At the GGA-PBE level, the (010) surface of BiSb3S2Te4 (Cm) (4.2 Å film) shows an IP of 5.08 eV.
At the PET-MAD-S 1.6+D3(BJ) (machine-learned potential) level, B1 SrO(110) (thickness t = 7.2 Å) shows a surface formation energy of 1.44 J/m^2.
According to HSEsol, trigonal ScCuS2(11-20) (P3m1) (thickness t = 3.7 Å) has a computed band gap of 2.75 eV. When bulk ScCuS2 (P3m1) is measured, the band gap is 1.8 eV (optical absorption).
According to DFT-LDA, rhombohedral SnPt2Se6 (R-3) has a density of states within about 0.4 eV of the Fermi energy of 0.191 states/eV per atom.
At the HSE06@PBE level, a two-dimensional (2D) nanosheet of epsilon-InSe (1 layer thick) shows a computed Eg^dir of 2.376 eV. As measured, InSe (P-6m2) has an optical gap of 2.84 eV (film, 1 layer, 300 K, photoluminescence).
According to PET-MAD-S 1.6+D3(BJ) (machine-learned potential), monoclinic Mo4S5Te2Se (Pm) has a G_VRH of 26.44 GPa, a polycrystalline Young's modulus (Hill) of 66.04 GPa, a highest phonon frequency at q = 0 for the cell used in the calculation of 418.2 cm⁻¹, an enthalpy of mixing ΔH_mix from the Pm end members Mo4S5Se3 and Mo4S5Te3 of -7.484 meV/atom and a Poisson's ratio (Voigt–Reuss–Hill average) of 0.249.
According to PBE+D3(BJ), a two-dimensional (2D) nanosheet of hexagonal MoSeTe (P6_3mc) (1 layer thick) has an average nearest-neighbor distance of 2.600 Å, a vertical height h between the lowest and highest atoms of 3.498 Å and an a-axis length of 3.393 Å.
According to GGA-PBE, SnSiC2 (P3m1) has an a-axis length of 3.347 Å and a c lattice constant of 11.04 Å.
According to GGA-PBEsol, Li on the Zn site (Li_Zn) (site 2 of 2) in trigonal Cd2ZnSe3 (P3m1) (substituted fraction x = 1/6) has an a-axis length of 4.177 Å, a c lattice constant of 20.72 Å, an average distance from the dopant site to its 4 nearest neighbors of 2.574 Å and a volume change per atom of 0.071 %.
At the GGA-PBE level, zinc-blende SnC shows an a-axis length of 5.079 Å, a density of 6.628 g/cm³, an average nearest-neighbor distance of 2.199 Å and a closest contact distance among atoms other than hydrogen of 2.199 Å.
According to GGA-PBEsol, the (010) surface of Mg2Zn4S3Te3 (Cm) (6.2 Å film) has an electron affinity χ of 3.41 eV.
According to r²SCAN, BaSrMnSnO6 (P3m1) (remark: doubtful: it includes the strain energy of another functional's geometry) has a formation enthalpy of -2.40 eV per atom.
According to GGA-PBEsol, the (010) surface of CoNiSi2 (Pmn21) (10.3 Å film) has a density of states within about 0.2 eV of the Fermi energy of 0.737 states/eV per atom.
According to MACE-MPA-0 (machine-learned potential), orthorhombic TiCoCu2 (Pmmm) (remark: without LO-TO splitting) has a highest optical phonon frequency at Γ of 250 cm⁻¹.
According to HSE06@PBE, tetragonal MgTa2O6(001) (P4_2/mnm) (thickness t = 18.4 Å) has an IP of 8.74 eV.
According to r²SCAN, tetragonal ThRu2Ge2(100) (I4/mmm) (thickness t = 6.4 Å) has a density of states within about 0.2 eV of the Fermi energy of 0.803 states/eV per atom.